Calculated properties

V₈Cr₂O₁₅F₅ in Amm2 / PBE+U / E_f: -2.63 eV atom⁻¹
Pb₂PtMoCl₁₂ in C2/m / PBE / avg. 1NN shell distance (Cl site): 2.371 angstrom
TiTaW2Co12 in Amm2, -0.75% biaxial strain in the (001) plane / PBEsol / density of states N(E) averaged over approximately EF ± 0.4 eV: 0.958 states/eV per atom / strain energy per atom: 2.401 meV atom⁻¹ / average of the two in-plane principal stresses (tension taken as positive): -4.489 GPa
AsO₂ in P4₂/mnm / PBEsol / mean atomic volume: 11.0 A^3/atom; vs measured: AsO2 (Pnma): volume = 13.63 Å³/atom (diffraction)
NiCuAl₂ in P4/mmm, +3.6% (001) biaxial strain / MACE-MPA-0 (machine-learned potential) / strain energy per atom: 9.013 meV atom⁻¹ / average of the two in-plane principal stresses (tension taken as positive): 3.350 GPa
PrNi₂Sb₂ in I4/mmm / PBE (remark: not the ground state) / length of lattice vector a: 4.357 angstrom / cell parameter along the c axis: 10.85 angstrom / ρ: 8.093 g/cm^3 / mean nearest-neighbour (NN) spacing: 2.690 angstrom / shortest Pr–X distance (X in the first shell): 3.412 angstrom / maximum first-shell Pr–neighbour separation r_max: 3.478 angstrom
HfZrO₄ in P-4m2, under an applied pressure of 3 GPa / GW (G0W0@PBEsol) / computed minimum direct band gap: 6.129 eV
tausonite (SrTiO₃) / PBEsol0 / computed minimum direct band gap: 4.309 eV; vs measured: smallest direct gap = 3.75 eV (perovskite, ellipsometry)
MoReS₂Se₂ in Cm / PBE+D3(BJ) / density of states N(E) averaged over approximately EF ± 0.2 eV: 0.411 states/eV per atom
HgBe₂SeTe₂ in I-4m2 / PBE / bulk modulus B: 52 GPa
RuNbO₄ in Cmmm / PBE / length of lattice vector a: 6.698 angstrom / b-axis length: 6.737 angstrom / cell parameter along the c axis: 3.047 angstrom / ρ: 6.230 g/cm^3 / mean nearest-neighbour (NN) spacing: 2.014 angstrom / minimum distance from Ru to any other atom: 2.030 angstrom
Li2CoCl4 in Cmmm, -3% biaxial strain in the (001) plane / MACE-MPA-0 (machine-learned potential) / strain energy per atom: 6.953 meV atom⁻¹ / average of the two in-plane principal stresses (tension taken as positive): -1.961 GPa
α-Si3N4 in P31c, -1% uniaxial strain along [0001] / GFN1-xTB (tight binding) / mean atomic volume: 11.4 A^3/atom; vs measured: unstrained Si3N4 (P31c): volume = 10.49 Å³/atom (diffraction)
HgZnSSe in P3m1 / Stillinger-Weber (force field) / mean atomic volume: 23.8 A^3/atom
TaNb₂VO₁₀ in Amm2 / PBEsol / computed minimum direct band gap: 1.913 eV
Mg₂CdSn₂S₅ in I4/mmm / PET-OMat-S (machine-learned potential) / mean atomic volume: 21.7 A^3/atom
SbB₂As₃ in P-6m2, +2% (0001) biaxial strain / r2SCAN+rVV10 / computed band gap: 0.00 eV
PdNi₇Si₈ in Pm, (010) plane strained biaxially by +1%, remaining dimensions unchanged / PBE / mean nearest-neighbour (NN) spacing: 2.318 angstrom / shortest Si–X distance (X in the first shell): 2.268 angstrom / maximum first-shell Si–neighbour separation r_max: 2.809 angstrom
NbTe₂ in R3m / PBE+D3(BJ) / in-plane ρλ product: 13.59 10⁻¹⁶ Ω m² / c-axis resistivity–mean free path product: 163.6 10⁻¹⁶ Ω m²
MgRuP2 in R3m, at 1 GPa / PW91 / computed band gap: 0.00 eV
Cs₂TaNbO₆ in P4/mmm / MACE-MPA-0 (machine-learned potential) (remark: without LO-TO splitting) / maximum zone-center phonon frequency (no LO-TO splitting): 664 cm-1
ScGaO₃ in I4/mcm / PBEsol (remark: doubtful) / harmonic average of the effective mass of holes over crystal directions: 0.937 m₀
ZrTiS₄ in P4/nbm, Pban starting model / PET-OMat-S (machine-learned potential) / E_f: -1.18 eV atom⁻¹
BaTiO₃ in Amm2, (010) plane strained biaxially by +2%, remaining dimensions unchanged / GW (G0W0@PBE) / computed minimum direct band gap: 4.219 eV; vs measured: unstrained BaTiO3 (tetragonal, P4mm): smallest direct gap = 3.05 eV (single crystal, 298 K, from k^2 extrapolation, optical absorption edge)
CoNiSi₄ in R-3m, [0001] axis strained uniaxially by +1.5% / PBEsol / mean atomic volume: 12.8 A^3/atom
SrAl₂PbO₆ in P4/mmm / PET-OMAD-S (machine-learned potential) / mean atomic volume: 10.7 A^3/atom
Ti₃CN₂ in C2/c / PET-OMAD-S (machine-learned potential) / G_Hill: 184.6 GPa / Young's modulus E in the Hill approximation: 451.7 GPa / Poisson's ratio (Hill): 0.224 / longitudinal wave speed cL in a polycrystal: 9.825 km/s / aggregate shear-wave velocity VS: 5.863 km/s / Debye temperature from elastic constants: 913.4 K
NiFe in R-3m / WC (remark: doubtful: it includes the strain energy of another functional's geometry) / E_f: 0.02 eV atom⁻¹
Mn₃Ag₄ZnO₈ in C2/m / PBE+U / length of lattice vector a: 10.68 angstrom / b-axis length: 6.115 angstrom / cell parameter along the c axis: 6.488 angstrom / conventional-cell β: 114.3 deg
Rb₃CuO₂ in R-3c, under +2.25% shear between [0001] and [11-20] / HSEsol / computed band gap: 2.90 eV
In₇P₆As in Imm2, [001] axis strained uniaxially by -1% / PBE / length of lattice vector a: 4.250 angstrom / b-axis length: 29.74 angstrom / cell parameter along the c axis: 5.922 angstrom / ρ: 4.723 g/cm^3 / mean nearest-neighbour (NN) spacing: 2.581 angstrom / shortest P–X distance (X in the first shell): 2.572 angstrom
Bi₂Sb₂S₃Te₂Se, two-dimensional (2D) nanosheet / PBEsol / length of lattice vector a: 3.998 angstrom / b-axis length: 14.42 angstrom / mean nearest-neighbour (NN) spacing: 2.680 angstrom / separation of the outermost nuclei along the surface normal: 6.967 angstrom